* rhombohedral Al6Ge5 (R-3c, #167), Sn_Al, 1 in 24: DFT-HSE06 (remark: doubtful: it includes the strain energy of another functional's geometry) substitution energy 1.19 eV
* orthorhombic Hf3Ti3Al2 (Pmmm, #47), Sn_Al, 1 in 8: DFT-r2SCAN substitution energy 0.00 eV
* orthorhombic HfMoGe (Pnma, #62): DFT-r2SCAN DOS near EF (about ±0.4 eV) 0.415 states/eV per atom
* trigonal SnZnSSe (P3m1, #156): HISS calculated band-gap energy 1.64 eV
* orthorhombic LaPd2GeSb (Cmme, #67): DFT-PBEsol DOS near EF (about ±0.4 eV) 0.430 states/eV per atom
* tetragonal Y5AuTe4 (I4/m, #87): DFT-PBEsol heat of formation -1.29 eV per atom
* YPd2Au8, (100)-cut slab, about 7 Å thick (on the ordered crystal's own axes): HISS (remark: doubtful) DOS near EF (about ±0.2 eV) 0.281 states/eV per atom
* monoclinic Pd19PtAl8 (C2, #5): DFT-HSE06 DOS near EF (about ±0.4 eV) 0.260 states/eV per atom
* rhombohedral Ti3InS6 (R-3, #148), (11-20) face, 5.8 Å film: DFT-r2SCAN surface energy σ 0.38 J/m^2
* VNICl3 (P-1), sheet, 2 layers: DFT (LDA) ionization potential (IP) 6.69 eV
* triclinic NaFeSO4F (P-1, #2): GW (G₀W₀@r²SCAN) (remark: doubtful) calculated widest band gap in the vicinity of the Fermi level 4.991 eV
* tetragonal LaZr2Ir2 (I4/mmm, #139), Ir_i[0], 25-atom cell, from the pure elements: DFT-r2SCAN formation energy -0.29 eV
* monoclinic Na2ZnPH (P2_1/m, #11), (100) face, 6.0 Å film: DFT-r2SCAN surface energy σ 0.31 J/m^2
* Ta3WMn2, (101) film, about 12 Å thick ({310} on the underlying cubic axes): PBEsol+DMFT calculated band-gap energy 0.00 eV
* La3Zn2Al, (110)-cut slab, about 13 Å thick: DFT-HSE06 workfunction 3.07 eV
* epsilon-InSe, two-dimensional (2D) nanosheet, 1 layer: HSE06@PBE electron affinity 4.09 eV; vs experiment: InSe (layered, R3m): electron affinity 4.45 eV (few layers)
* Fr2RbBiF6 (Fm-3m): DFT-r2SCAN lattice parameter a 9.853 Å
* tetragonal Hg2GeTe4 (I-4, #82), Al_Hg (site 2 of 2), 1 in 10: DFT-r2SCAN lattice parameter a 6.210 Å, lattice parameter c 12.14 Å, average of the 4 shortest interatomic distances from the doping site 2.656 Å, relative change in volume per atom -0.424 %
* SrZrSbAsO8 (Cm): r²SCAN+rVV10 (remark: doubtful) hole conductivity effective mass (directional harmonic mean) 4.153 m_e
* tetragonal Sr2SnO4 (P4_2/ncm, #138), Gd_Sr, 1 in 8: DFT-HSE06 (remark: doubtful) M_tot per cell 7 Bohr magnetons, largest local spin magnetic moment μ_spin 6.919 Bohr magnetons
* trigonal Ga6Al2N7P (P3m1, #156), V_N[0] (site 4 of 7), 48-atom cell, from the pure elements: r²SCAN+D3(BJ) (remark: doubtful: it includes the strain energy of another functional's geometry) formation energy 4.29 eV
* tetragonal SrCaCr2O8 (I-4m2, #119), V_Cr[0] (site 2 of 2), 36-atom cell: DFT-r2SCAN calculated widest band gap in the vicinity of the Fermi level 1.704 eV, calculated E_gap (HOMO-LUMO) 1.704 eV
* YPd2ZnGa2 (P-3m1), (10-10) surface, 11.0 Å film: DFT-PBEsol surface energy σ 1.66 J/m^2
* monoclinic Fe3Pt2Ni (C2/m, #12): DFT-r2SCAN DOS near EF (about ±0.2 eV) 0.574 states/eV per atom, spin polarisation of the electronic states near the Fermi level -48.16 %, largest local spin magnetic moment μ_spin 3.180 Bohr magnetons
* hexagonal Ta2Nb4CN5 (P-6m2, #187), Sb_N (site 1 of 3), 1 in 20: SCAN+rVV10 DOS near EF (about ±0.4 eV) 0.285 states/eV per atom
* monoclinic Zr2Se3Te (C2/m, #12), two-dimensional (2D) nanosheet, 1 layer: HSE06+D3 calculated band-gap energy 0.60 eV
* tetragonal Ta4CuGa (I422, #97), Ta_Ga[0], 24-atom cell, from the pure elements: r²SCAN+SOC (remark: doubtful: it includes the strain energy of another functional's geometry) formation energy 3.06 eV
* D03 Fe3Ga, Hg_Ga, 1 in 8: TASK DOS near EF (about ±0.4 eV) 0.657 states/eV per atom, spin polarisation of the electronic states near the Fermi level -61.25 %, M_tot per cell 66.94 Bohr magnetons, largest local spin magnetic moment μ_spin 2.932 Bohr magnetons
* β-CuI (P-3m1, #164), two-dimensional (2D) nanosheet, 3 layers: HSE06+D3 electron affinity 2.55 eV; vs experiment: CuI (F-43m): electron affinity 3 eV
* monoclinic TaW3Se5Te3 (Pm, #6): DFT-r2SCAN DOS near EF (about ±0.4 eV) 0.272 states/eV per atom
* Pd6NiCu (P4/mmm): SOGGA11 DOS near EF (about ±0.4 eV) 1.454 states/eV per atom, spin polarisation of the electronic states near the Fermi level -23.41 %, largest local spin magnetic moment μ_spin 0.776 Bohr magnetons
* Au3Sb2 (Ibam), (010) surface, 17.0 Å film: DFT-PBEsol workfunction 4.52 eV